* orthorhombic AuGaTe₂ (Ibam, orthorhombic): r2SCAN bulk elastic modulus 18 GPa
* stannite Ag₂CdGeSe₄: r2SCAN+rVV10 bulk elastic modulus 55 GPa
* BaScO3 (Pm-3m): r2SCAN bulk elastic modulus 127 GPa
* phoenicochroite (basic lead chromate): r2SCAN bulk elastic modulus 41 GPa
* monoclinic ordered Mg₀.₂₅Zn₀.₇₅O (Cm, monoclinic): r2SCAN+rVV10 bulk elastic modulus 147 GPa
* hexagonal AsLa₅Pb₃ (P6₃/mcm, hexagonal): r2SCAN bulk elastic modulus 51 GPa
* ZrSi2-type hafnium digermanide: r2SCAN bulk elastic modulus 122 GPa
* orthorhombic AlLa₃Si₂ (Pnma, orthorhombic): r2SCAN+rVV10 bulk elastic modulus 53 GPa
* monoclinic CaGeTe₂ (Pm, monoclinic): r2SCAN+rVV10 bulk elastic modulus 35 GPa
* orthorhombic B₂TaW (Amm2, orthorhombic): r2SCAN bulk elastic modulus 330 GPa [observed: Ta0.5W0.5B (alloy, Cmcm): bulk modulus = 337 GPa (radial X-ray diffraction in a diamond-anvil cell)]
* trigonal O₂Pb₃Sr₉ (P3̄m1, trigonal): r2SCAN bulk elastic modulus 36 GPa
* orthorhombic AgInSTe (I2₁2₁2₁, orthorhombic): r2SCAN bulk elastic modulus 46 GPa
* rhombohedral NiO₆SeZn₂ (R3, rhombohedral): r2SCAN+U bulk elastic modulus 180 GPa
* hexagonal Nb₄Ni₃ (P6/mmm, hexagonal): r2SCAN bulk elastic modulus 205 GPa
* NdPtGe (I41md): r2SCAN bulk elastic modulus 116 GPa
* orthorhombic strontium gallate (Pnma, orthorhombic): r2SCAN bulk elastic modulus 174 GPa